Computed values

We ran MACE-MPA-0 (machine-learned potential) on Cd1 Cu2 [I41/amd, tetragonal] and found that its mean atomic volume is 15.0 A^3/atom.
We ran r2SCAN meta-GGA on a (11-20) slab of Si3 Sn1 [P3m1, trigonal] (10.0 Å film, hydrogen-capped) and found that its ionization potential is 4.68 eV.
We ran PET-OMAD-S (machine-learned potential) on a two-dimensional crystal of Cl2 Hf4 P2 S3 Se1 and found that its ΔE_mix vs. isostructural 2D Hf2PS2Cl and 2D Hf2PSe2Cl is 3.854 meV atom⁻¹.
We ran PW91 on Ga1 In1 Te2 [R-3m, rhombohedral] and found that its D(E) averaged from about 0.2 eV below to about 0.2 eV above EF is 0.451 states/eV per atom and its average Fermi velocity is 8.041 10⁵ m/s.
When a substitutional chlorine impurity at the selenium site (next to 1 Cd and 3 Cu) in Cd1 Cu1 Se2 [R3m, rhombohedral] (12.5% Cl) is calculated with PBE+SOC, the D(E) averaged from about 0.4 eV below to about 0.4 eV above EF is 0.503 states/eV per atom.
When the (0001) surface of InGaO3 [R-3] (4.7 Å film) is calculated with PET-OMAD-S (machine-learned potential), the surface energy per unit area is 1.26 J m-2.
When a (11-20) slab of Ni1 Ru1 [R-3m, rhombohedral] (5.2 Å film) is calculated with DFT (PBE), the avg. NN distance rNN is 2.476 angstrom, the slab thickness between the outermost nuclei is 3.613 angstrom and the shortest interatomic contact is 2.476 angstrom.
We ran DFT (PBEsol) on the (100) surface of NbPO5 [P4/nmm] (9.7 Å film) and found that its ionization potential is 7.57 eV.
We ran MACE-MPA-0 (machine-learned potential) on a neutral magnesium vacancy defect in Mg1 Na2 Sn1 [P63/mmc, hexagonal] (under +1.5% of biaxial strain in the (0001) plane, 32-atom cell, from the pure elements) and found that its defect formation energy is 0.79 eV.
When O4 Ru1 Zr1 [I41md, tetragonal] is calculated with DFT (PBEsol), the unit cell dimension a is 6.731 angstrom, the c lattice constant is 6.101 angstrom, the ρ is 6.159 g cm⁻³, the avg. NN distance rNN is 1.982 angstrom and the average distance between Ru and its 6 nearest neighbours is 1.985 angstrom.
In experiments on bulk As1 Ga5 P4 (alloy, F-43m), the band gap is 2.2 eV (300 K). When a (100) slab of As1 Ga5 P4 [Imm2, orthorhombic] (5.9 Å film) is calculated with HSE06@PBE, the calculated band-gap energy is 1.07 eV.
We ran HSE03 on Pd1 Si1 Ti1 [F-43m, cubic] and found that its calculated smallest valence-to-conduction band gap at the same k-point is 1.932 eV.